Within DD-r²SCANH, Cl₅FRb₂Re (I4mm, tetragonal) is found to have a theoretical widest gap near the Fermi level of 4.958 eV, a theoretical gap between filled and empty levels of 4.958 eV and a largest spin moment on one atom of 1.736 μB.
A neutral oxygen-site vacancy (2-fold site) in FeO₈RbS₂ (P-3, trigonal) (supercell size: 36 atoms) was studied in r²SCAN+rVV10 (remark: not the ground state), where its theoretical widest gap near the Fermi level equals 1.347 eV and its theoretical gap between filled and empty levels equals 1.347 eV.
Li2SnF6 (P42/mnm) was studied in HSE06, where its theoretical widest gap near the Fermi level equals 7.588 eV and its theoretical gap between filled and empty levels equals 7.588 eV.
Within DD-RSH-CAM+SOC, a selenium-for-oxygen substitution in scheelite-type barium tungstate (I4₁/a, tetragonal) (doped with 12.5% selenium) is found to have a theoretical widest gap near the Fermi level of 5.614 eV and a theoretical gap between filled and empty levels of 5.614 eV.
Within HSE06, a fluorine-for-oxygen substitution in Ba₆Ge₂O (P2₁/c, monoclinic) (on 1 of 4 sublattice sites) (remark: doubtful) is found to have a theoretical widest gap near the Fermi level of 0.293 eV and a theoretical gap between filled and empty levels of 0.000 eV.
Within r²SCAN+D3(BJ), CuKMgS₂ (P2/c, monoclinic) is found to have a theoretical widest gap near the Fermi level of 2.788 eV and a theoretical gap between filled and empty levels of 2.788 eV.
Within revM06, the neutral chlorine self-interstitial in AgCl₆Ta (R-3, rhombohedral) (supercell size: 32 atoms) (remark: doubtful) is found to have a theoretical widest gap near the Fermi level of 2.249 eV.
A neutral copper interstitial defect in Na₆OTe₂ (P-3m1, trigonal) (supercell size: 27 atoms) was studied in HSE06 (remark: doubtful: the moment doesn't fit the electron count, so bands are partly filled on this k-mesh), where its theoretical widest gap near the Fermi level equals 1.752 eV, its theoretical gap between filled and empty levels equals 0.000 eV, its net spin moment of the cell equals 0.750 μB and its largest spin moment on one atom equals 0.036 μB.
Within HSE06, YGe2NbO8 (I-4m2) is found to have a theoretical widest gap near the Fermi level of 4.543 eV and a theoretical gap between filled and empty levels of 4.543 eV.
Within M05, Al₃Ga₂In₃P₈ (Cm, monoclinic) is found to have a theoretical widest gap near the Fermi level of 3.030 eV and a theoretical gap between filled and empty levels of 3.030 eV.
trirutile lithium hexafluorotitanate was studied in HSE06, where its theoretical widest gap near the Fermi level equals 6.819 eV and its theoretical gap between filled and empty levels equals 6.819 eV.
B₄Ga₄P₅Sb₂Te (P1, triclinic) (dopants on mutually distant sites) was studied in HSE06 (remark: doubtful), where its theoretical widest gap near the Fermi level equals 0.961 eV.
zircon-type ZrSiO₄ was studied in HSE06, where its theoretical widest gap near the Fermi level equals 6.494 eV and its theoretical gap between filled and empty levels equals 6.494 eV. When it is measured, the band gap is 7.1 eV (estimate from synchrotron-excited luminescence spectra).
A neutral indium-on-aluminum antisite (site 3 of 3) in Al₃In₃PSb₅ (P3m1, trigonal) (supercell size: 36 atoms) was studied in HSE06, where its theoretical widest gap near the Fermi level equals 0.274 eV and its theoretical gap between filled and empty levels equals 0.274 eV.
Within TM, a neutral Sn interstitial in Pb5Sn3SSe7 (Pm) (32-atom cell) is found to have a theoretical widest gap near the Fermi level of 0.437 eV and a theoretical gap between filled and empty levels of 0.000 eV.
Within PBEsol, a neutral arsenic-site vacancy (next to 2 Al and 2 In) in Al₃As₃InSb (C2, monoclinic) (supercell size: 48 atoms) is found to have a theoretical widest gap near the Fermi level of 0.297 eV and a theoretical gap between filled and empty levels of 0.000 eV.
Within HLE17, Al₂N₇Sc₄Y (C2/m, monoclinic) is found to have a theoretical widest gap near the Fermi level of 0.881 eV and a theoretical gap between filled and empty levels of 0.881 eV.
Within PBE0-1/3, GaIn₄PSb₄ (Cm, monoclinic) (remark: doubtful: the run may have ended in a false, metastable or unconverged electronic or spin state) is found to have a theoretical widest gap near the Fermi level of 0.663 eV and a theoretical gap between filled and empty levels of 0.663 eV.
Si substituting for Sb (site 3 of 3) in In2Ga2PSb3 (Pmm2) (1 in 12) was studied in HSE06, where its theoretical widest gap near the Fermi level equals 0.425 eV and its theoretical gap between filled and empty levels equals 0.000 eV.
AsGaIn₃P₃ (P3m1, trigonal) was studied in HSE06, where its theoretical widest gap near the Fermi level equals 0.870 eV and its theoretical gap between filled and empty levels equals 0.870 eV.
Within PBEsol+D3, a germanium-for-tellurium substitution in cinnabar mercury telluride (doped with 8.33% germanium) is found to have a theoretical widest gap near the Fermi level of 0.262 eV and a theoretical gap between filled and empty levels of 0.178 eV. In the lab, undoped HgTe (F-43m) shows a band gap of 0.0 eV (300 K).
Within PBEsol, an indium-for-germanium substitution in GeO₈P₂Pb (C2/c, monoclinic) (on 1 of 4 sublattice sites) (remark: doubtful: the moment doesn't fit the electron count, so bands are partly filled on this k-mesh) is found to have a theoretical widest gap near the Fermi level of 3.938 eV and a theoretical gap between filled and empty levels of 0.000 eV.
Within HSE06, a scandium-for-platinum substitution in pyrite platinum pernitride (on 1 of 8 sublattice sites) is found to have a theoretical widest gap near the Fermi level of 1.264 eV and a theoretical gap between filled and empty levels of 0.000 eV.
Within PBEsol+D3(BJ), Br₂ClRb (P-1, triclinic) is found to have a theoretical widest gap near the Fermi level of 2.168 eV and a theoretical gap between filled and empty levels of 2.168 eV.
AgBiP₂S₆ (P-1, triclinic) was studied in optB86b-vdW, where its theoretical widest gap near the Fermi level equals 1.155 eV and its theoretical gap between filled and empty levels equals 1.155 eV. Experiment gives it a band gap of 1.7 eV (powder, 295 K, diffuse reflectance).
Bi substituting for Te (site 6 of 7) in ScGeSb3Te7 (P3m1) (1 in 28) was studied in HSE06, where its theoretical widest gap near the Fermi level equals 0.414 eV and its theoretical gap between filled and empty levels equals 0.000 eV.
Within PBEsol0, a neutral As-on-Sb antisite in Al4P2AsSb (I-4) (40-atom cell) is found to have a theoretical widest gap near the Fermi level of 2.472 eV and a theoretical gap between filled and empty levels of 2.472 eV.
A tin-for-bismuth substitution in BiGaO₃ (Pmc2₁, orthorhombic) (on 1 of 6 sublattice sites) was studied in DD-RSH-CAM (remark: doubtful), where its theoretical widest gap near the Fermi level equals 1.948 eV.
H₃NNaO₃P (P6₃, hexagonal) was studied in GW (G0W0 from PBEsol), where its theoretical widest gap near the Fermi level equals 8.012 eV and its theoretical gap between filled and empty levels equals 8.012 eV.
A lead-for-indium substitution in CuHfInSe₃ (Cmcm, orthorhombic) (on 1 of 6 sublattice sites) was studied in HSE06 (remark: doubtful), where its theoretical widest gap near the Fermi level equals 0.816 eV and its net spin moment of the cell equals 1 μB.
An iridium-for-phosphorus substitution (site 1 of 5) in BeP₂ (beryllium diphosphide) (C2/c, monoclinic) (on 1 of 16 sublattice sites) was studied in HSE06, where its theoretical widest gap near the Fermi level equals 1.365 eV and its theoretical gap between filled and empty levels equals 1.365 eV.
MoS₃SeW (P-1, triclinic) was studied in rev-vdW-DF2, where its theoretical widest gap near the Fermi level equals 0.826 eV and its theoretical gap between filled and empty levels equals 0.826 eV.